Simulation summary

DFT (PBEsol) gives a substitutional Hf impurity at the Zr site (next to 1 N) in Zr$_{2}$Nb$_{2}$CN (space group P4mm) (25% Hf substitution) an electronic DOS in a window of about ±0.4 eV centered on the Fermi energy of 0.687 states/eV per atom. DFT (PBEsol) gives barium zirconium oxide (space group R$\bar{3}$) a volume per atom of 16.0 Å³ per atom. Experiment gives BaZrO3 (Pm-3m) a volume of 14.73 Å³/atom (diffraction). TASK predicts that a two-dimensional crystal of InGa$_{2}$Te$_{2}$Se (space group Cm) (2 monolayers) has an E$_{vac}$ − E$_{VBM}$ of 5.22 eV. DFT (PBEsol) gives the (10-11) surface of MgBe2N2 (space group P-3m1) (6.8 Å film) a calculated E$_{gap}$ of 2.83 eV. DFT (PBEsol) gives W$_{2}$S$_{3}$ (space group P2$_{1}$/m) a calculated E$_{gap}$ of 0.00 eV. HSE06 hybrid DFT predicts that marcasite-type osmium ditelluride(010) surface (slab thickness = 12.8 Å) (remark: doubtful: it includes the strain energy of another functional's geometry) has a γ$_{surf}$ of 1.24 J m-2. r2SCAN meta-GGA predicts that a substitutional S impurity at the Te site (site 1 of 2) in Y$_{8}$GeAs$_{3}$Te$_{4}$ (space group R$\bar{3}$m) (1 out of 8) has a cell length a of 8.392 Å, a c of 20.98 Å, an average bond length at the dopant site (6 nearest neighbors) of 2.997 Å and a lattice volume change on a per-atom basis of -1.783 %. r2SCAN+rVV10 gives the (100) surface of Fr2Na3Br5 (space group C2/m) (13.2 Å film) an E$_{vac}$ − E$_{VBM}$ of 5.72 eV. r2SCAN meta-GGA gives CsCuS (space group Cmcm) a calculated smallest direct gap of 1.781 eV. DFT-LDA predicts that a (10$\bar{1}$0) slab of kotulskite (palladium monotelluride) (space group P6$_{3}$/mmc) (slab thickness = 14.4 Å) has an E$_{vac}$ − E$_{F}$ of 5.07 eV. r2SCAN meta-GGA gives ZrTi2Te4 (space group C2/m) a cell length a of 14.74 Å, a cell parameter along the b axis of 3.888 Å, a c of 7.179 Å, a crystallographic density D$_{x}$ of 6.432 g/cm³, an average nearest-neighbor distance of 2.803 Å and a conventional-cell β of 119.0 degrees. r2SCAN+D4 gives P substituting for O in Rb2CdSe2O6 (space group R-3m) (1 in 24) a calculated largest E$_{g}$ near the Fermi energy of 2.209 eV and a calculated energy gap between occupied and unoccupied states of 1.003 eV. When undoped Rb2CdSe2O6 (R-3m) is measured, the band gap is 4.75 eV (powder, UV-vis diffuse reflectance).